Computed values

According to GGA-PBEsol, MgMnSeTe (Pm) (uniaxial [001] strain of -1%) has a lattice constant a of 6.886 angstrom, a b-axis length of 3.957 angstrom, a unit-cell parameter c of 6.804 angstrom, a ρ of 5.431 g/cc, an average distance from each atom to its closest neighbor of 2.735 angstrom and a minimum distance from Te to its nearest neighbors of 2.810 angstrom.
At the GGA-PBE level, MgAuP (P-62m) (on the lattice of MgAgP) shows an average distance from each atom to its closest neighbor of 2.596 angstrom and a mean distance between the gold site and the 4 closest atoms of 2.616 angstrom.
According to r²SCAN, AgMnSi (F-43m) has a calculated Eg of 0.00 eV.
At the LAK level, a 2D form of Bi2Te3 shows an electron affinity (EA) of 4.39 eV.
At the r²SCAN level, Sr3MnRuO6 (R-3c) shows a total magnetic moment per atom of 0.27 μ_B/atom.
At the MACE-MPA-0 (machine-learned potential) level, SrGeCrNbO6 (F-43m) shows a volume of 12.7 Å^3/atom.
According to GGA-PBE, YSc3InN5 (R3m) has a frequency of the lowest Γ-point optical mode (negative values denote imaginary frequencies) of 85.08 cm^-1, a ⟨ε∞⟩ of 10.36 and a n∞ (orientational average) of 3.219.
At the r²SCAN level, a 2D form of ordered AlTe0.25Se0.5S0.25 shows a hole effective mass (harmonic mean over directions) of 0.260 mₑ.
At the GGA-PBEsol level, GeSi2N4 (P2_1/m) (biaxially strained by -1.2% in the (001) plane) (remark: doubtful) shows an elastic strain energy of 4.593 meV atom⁻¹.
According to GGA-PBE, ordered Ge0.375Si0.625 (Pm) (uniaxial [100] strain of -0.8%) (remark: doubtful: the gap is so narrow that the bands may be inverted) has a hole effective mass (harmonic mean over directions) of 0.173 mₑ.
According to r2SCAN+D4, ordered CdSe0.5Te0.5 (R3m) (biaxially strained by -3% in the (0001) plane) has an elastic strain energy of 14.49 meV atom⁻¹ and an average in-plane normal stress (+ tensile, − compressive) of -2.468 GPa.
According to GGA-PBEsol, RbAgO (I4/mmm) (biaxially strained by -1% in the (001) plane) (remark: doubtful) has a hole effective mass (harmonic mean over directions) of 3.485 mₑ.
At the HSE06@PBE level, alpha-Li3N (biaxially strained by -0.5% in the (0001) plane) shows a calculated direct band gap of 2.315 eV.
At the PET-OMat-S (machine-learned potential) level, LaNiSnH2 (P6_3/mmc) (uniaxial [0001] strain of -1.5%) shows an elastic strain energy of 1.015 meV atom⁻¹ and a uniaxial stress (+ tensile, − compressive) of -1.413 GPa.
According to MACE-MPA-0 (machine-learned potential), ordered Hf0.25Zr0.75S2 (P-43m) has a frequency of the lowest Γ-point optical mode (negative values denote imaginary frequencies) of 11.36 cm^-1.
At the GGA-PBEsol level, GaAl2N3 (P-3m1) (biaxially strained by +2.4% in the (0001) plane) shows a calculated direct band gap of 2.288 eV. Experimentally, GaAl2N3 (alloy, P63mc) has a band gap of 4.87 eV (film, optical transmittance and reflectance).